DFT results

According to GGA-PBE, monoclinic Hf2TiNbO8 (P2/m) (at the lattice parameters of Hf2TiVO8) has a largest on-site spin moment of 0.251 μ_B.
At the GGA-PBE level, PtPdSi (F-43m) (+3% biaxial strain in the (001) plane) shows an electronic density of states near the Fermi level (within about 0.2 eV) of 0.409 states/eV per atom, an average Fermi velocity of 7.516 10⁵ m/s and an average in-plane stress (σ_xx + σ_yy)/2 (tensile > 0) of 6.798 GPa.
According to GGA-PBEsol, Sc2Pt8GaSb (R3m) (at 12 GPa) has a V/N of 16.3 Å³ per atom.
At the revPBE level, t-zirconium(IV) oxide shows a lowest optical-branch frequency at the BZ center (negative for an imaginary mode) of 54.19 cm^-1.
At the r²SCAN level, monoclinic ordered Sn0.75Si0.25O2 (C2/m) ((001) biaxial strain, ε = -0.5%) shows a directionally averaged hole effective mass (harmonic mean) of 1.519 mₑ, a strain energy per atom of 0.651 meV atom⁻¹ and an average in-plane stress (σ_xx + σ_yy)/2 (tensile > 0) of -1.694 GPa.
At the GGA-PBEsol level, tetragonal AgHgO (P4/mmm) shows an electronic density of states near the Fermi level (within about 0.2 eV) of 0.400 states/eV per atom, an average Fermi velocity of 5.322 10⁵ m/s, an elastic modulus C11 of 101.1 GPa, an elastic modulus C12 of 88.27 GPa, an elastic modulus C13 of 65.14 GPa and an elastic modulus C33 of 205.7 GPa.
According to LAK, cubic SnPb (Fm-3m) has an electronic density of states near the Fermi level (within about 0.2 eV) of 0.651 states/eV per atom.
According to GGA-PBEsol, B1 hafnium(III) nitride has an electronic density of states near the Fermi level (within about 0.4 eV) of 0.286 states/eV per atom and a highest Γ-point phonon frequency of the simulation cell of 519.6 cm^-1.
According to RPBE, orthorhombic MgZn2Se3 (Imm2) (+4.5% [001] uniaxial strain) has an electron effective mass of 0.13 mₑ.
At the CHGNet 0.3.0 (machine-learned potential) level, Ba2NiVO6 (P4/mmm) shows a V/N of 13.0 Å³ per atom.
According to r²SCAN, trigonal ordered Sn0.125Si0.875C (P3m1) ((0001) biaxial strain, ε = +1.2%) has a strain along the (0001) plane normal of -0.241 %.
At the PET-OMAD-S (machine-learned potential) level, orthorhombic CsGeI2Br (Pmmm) ((001) biaxial strain, ε = -1%) shows a strain energy per atom of 1.005 meV atom⁻¹ and an average in-plane stress (σ_xx + σ_yy)/2 (tensile > 0) of -0.440 GPa.
According to HSEsol, monoclinic TaNbO5 (Pm) has a theoretical energy band gap of 3.43 eV.
At the GGA-PBE level, orthorhombic CaTi2O4 (Cmcm) (-1.6% [010] uniaxial strain) shows a V/N of 10.8 Å³ per atom. In the lab, unstrained CaTi2O4 (Cmcm) shows a volume of 10.87 Å³/atom (diffraction).
According to GGA-PBE, NaCl-type mercury(II) telluride has a V/N of 28.9 Å³ per atom. As measured, HgTe (F-43m) has a volume of 33.70 Å³/atom (diffraction).
According to DFT-LDA, In2GaAlSb4 (Pmm2) has an a of 4.439 angstrom, a unit-cell parameter b of 8.880 angstrom, a lattice parameter c of 6.265 angstrom, a density ρ of 5.469 g/cm³, a ⟨d_NN⟩ of 2.684 angstrom and a shortest bond length from Sb to its first coordination sphere of 2.645 angstrom.